InPO4 [Cmmm], +1.8% shear strain between [010] and [100] by HSE06 (remark: without LO-TO splitting) → highest zone-center phonon frequency 898 cm-1
SnCdS2 [R-3m] by LDA → volume 21.2 Å³/atom
TiSiO4 (titanium orthosilicate) [#65], at 5 GPa by revTPSS → volume 9.1 Å³/atom
CuSiSO2 [#26] by r²SCAN+D3(BJ) (remark: doubtful: the cell and its end members may not have kept one structure) → energy of mixing from CuSiO3 and CuSiS3 in the Pmma structure 59.55 meV/atom
Ag2PSe4 [#121] by MS1 → density of states within about 0.2 eV of the Fermi level 0.542 states/eV per atom
Ba2Mg2As2O [#139] by PBEsol → volume 23.1 Å³/atom
ZnTaF6 [#149] by r2SCAN (remark: doubtful: a missing or small moment may come from starting with too little spin, or none) → density of states within about 0.2 eV of the Fermi level 1.359 states/eV per atom
ordered Sr0.5Ca0.5O [#123], at 6 GPa by r2SCAN → change in volume -5.034 %
In3Al2P4Bi [R3m] by r2SCAN → lowest optical phonon at the zone centre (negative if imaginary) 34.20 cm⁻¹, mean lattice thermal conductivity at 300 K 20.71 W/(m K), lattice thermal conductivity across the c axis at 300 K 24.97 W/(m K), mean lattice thermal conductivity at 300 K with a single isotope of each element 20.77 W/(m K)
Ga2AlN2P [#44], +1% biaxial strain in the (100) plane by MACE-MPA-0 (machine-learned potential) → volume 14.2 Å³/atom
CaCdAg4 [#216] by MACE-MPA-0 (machine-learned potential) → bulk modulus 58 GPa
AgGaGeO4 [I-4], on the lattice of AgAlGeO4 by LDA → computed smallest direct gap 1.391 eV
Cu2TiAs2 [#164] by LDA → density of states within about 0.2 eV of the Fermi level 0.247 states/eV per atom
Rb2GaF5 [#123] by r²SCAN+SOC → volume 18.7 Å³/atom
Ba2Pb2P2O [#139] by MACE-MPA-0 (machine-learned potential) → shear modulus (Hill average) 23.83 GPa, Young's modulus (Hill average) 61.85 GPa, elastic constant C11 90.96 GPa, elastic constant C12 39.74 GPa, elastic constant C13 28.74 GPa, elastic constant C33 84.13 GPa
SnHfO3 [R3m] by rev-vdW-DF2 → mean electron effective mass 0.41 m_e
Hf2PdPt3 [#99] by AM05 (remark: doubtful: it includes the strain energy of another functional's geometry) → formation energy -0.97 eV/atom
CrSi2 (chromium disilicide) [#70], +2% biaxial strain in the (001) plane by PBEsol (remark: without LO-TO splitting) → highest zone-center phonon frequency 505 cm-1; vs measured: CrSi2 (P6222): highest zone-centre phonon = 456 cm⁻¹ (the highest Raman-active mode, at 295 K, by Raman spectroscopy, on a single crystal)
RbNCO [#160] by r2SCAN → lowest optical phonon at the zone centre (negative if imaginary) 110.5 cm⁻¹
TlBiS2 (thallium bismuth sulfide) [#160] by PBEsol → computed band gap 0.42 eV; vs measured: TlBiS2 (R-3m): band gap = 0.4 eV
Ba5Ga [P4/mmm] by HSE12s → computed band gap 0.00 eV
BaSrCa2Bi2O [#107] by HSE06 → volume 30.3 Å³/atom
SrAg6F8 [#148], +3% uniaxial strain along [1-100], other dimensions held by PBEsol (remark: doubtful) → mean electronic relative permittivity 4.065, long-wavelength refractive index (mean over directions) 2.016
NaCl-type barium selenide by r2SCAN → bulk modulus 39 GPa; vs measured: bulk modulus = 41.5 GPa